| formula | space group | measured | functional | calculated bandgap energy [eV] |
|---|---|---|---|---|
| tin niobate | C2/c | optical gap = 2.33 eV (roughly, with about 2.45 eV in most powders from a flux, at an unstated temperature, by diffuse reflectance) | revPBE+D3 | 1.89 |